Computed values

At the LDA level, NiFe [C2/m] (-1.5% biaxial strain in the (100) plane) shows a N(E) within ~0.2 eV of EF of 0.903 states/eV per atom, a mean Fermi speed of 2.904 10⁵ m/s, a spin polarisation in the vicinity of the Fermi level of -60.44 % and a highest spin moment of any atom of 2.593 μB. In the lab, unstrained NiFe (alloy, Fm-3m) shows an ordered moment of 2.6 μB (for Fe, neutron diffuse scattering).
According to LDA, orthorhombic SnGeSeTe [No. 25] ((001) biaxial strain, ε = +1.5%) (remark: without LO-TO splitting) has a maximum zone-center phonon frequency (no LO-TO splitting) of 159 cm-1.